Within DFT (PBEsol), In5P3As2 [Imm2, no. 44] is found to have an elastic Debye temperature of 269.2 K. HfAuCu4 [F-43m, no. 216] was studied in HSE06 hybrid DFT (remark: without LO-TO splitting), where its highest zone-center phonon frequency equals 326 cm-1. NbPd2 [Immm, no. 71] was studied in r2SCAN meta-GGA, where its density of states within about 0.2 eV of the Fermi level equals 0.589 states/eV per atom, its mean Fermi velocity equals 5.710 10⁵ m/s, its Drude plasma energy (mean over directions) equals 5.996 eV and its resistivity times mean free path, ρλ (mean over directions) equals 8.499 10⁻¹⁶ Ω m². Within DFT-LDA, YGaF6 [R-3, no. 148] is found to have a mean electron effective mass of 0.57 m_e. NbLiCu4 [F-43m, no. 216] (on the lattice of NbPdCu4) was studied in r²SCAN+SOC, where its density of states within about 0.2 eV of the Fermi level equals 0.640 states/eV per atom. Within PET-MAD-S 1.6 (machine-learned potential), YSc5WO12 [P1, no. 1] is found to have a bulk modulus of 166 GPa. Within vdW-DF-cx, IrRh2P3I5Cl [Cm, no. 8] (remark: doubtful: it includes the strain energy of another functional's geometry) is found to have an energy of mixing from Rh3P3I5Cl and Ir3P3I5Cl in the P31m structure of -1.684 meV/atom. FePt [Pmma] was studied in r²SCAN+rVV10, where its volume equals 13.7 Å³/atom. Experiment gives FePt (P4/mmm) a volume of 13.70 Å³/atom (diffraction). Ga2Al3O8 [C2/m, no. 12] was studied in r2SCAN meta-GGA, where its shortest distance from Al to its first shell of neighbours equals 1.867 Å and its longest distance from Al to its first shell of neighbours equals 1.956 Å. HfTiO4 [I-4m2, no. 119] was studied in r²SCAN+D3(BJ)-ATM, where its lowest optical phonon at the zone centre (negative if imaginary) equals -122.2 cm⁻¹, its mean electronic relative permittivity equals 4.939, its long-wavelength refractive index (mean over directions) equals 2.222 and its birefringence (extraordinary less ordinary index) equals -0.123. Measurements on HfTiO4 (orthorhombic, Pbcn) find a refractive index of 2.2 (film, at 550 nm, annealed, XPS Hf:Ti 0.38:0.62). Mg2GaBiO6 [R3, no. 146] (-4.5% biaxial strain in the (10-10) plane, other dimensions held) was studied in GW (G0W0@HSE06), where its calculated band gap equals 4.08 eV. Within r²SCAN+rVV10, ZnLaRu2Ge2 [P4mm, no. 99] (on the lattice of MgLaRu2Ge2) is found to have a density of states within about 0.2 eV of the Fermi level of 0.369 states/eV per atom. Within GFN1-xTB (tight binding), zinc-blende AlP [F-43m] (+3% shear strain between [110] and [001]) is found to have an energy relative to the unstrained cell of 2.924 meV/atom and a shear stress of 1.467 GPa. Within rVV10, SeO2 [Pmc2_1, no. 26] is found to have a volume of 14.7 Å³/atom. Measurements on SeO2 (P42/mbc) find a volume of 14.58 Å³/atom (139 K, diffraction). Within DFT (PBEsol), In3Al2N2P3 [R3m, no. 160] (+2.4% uniaxial strain along [1-100]) (remark: without LO-TO splitting) is found to have a highest zone-center phonon frequency of 681 cm-1. Within WC, CoGaF6 [R-3] is found to have a net magnetic moment of 0.50 μB/atom.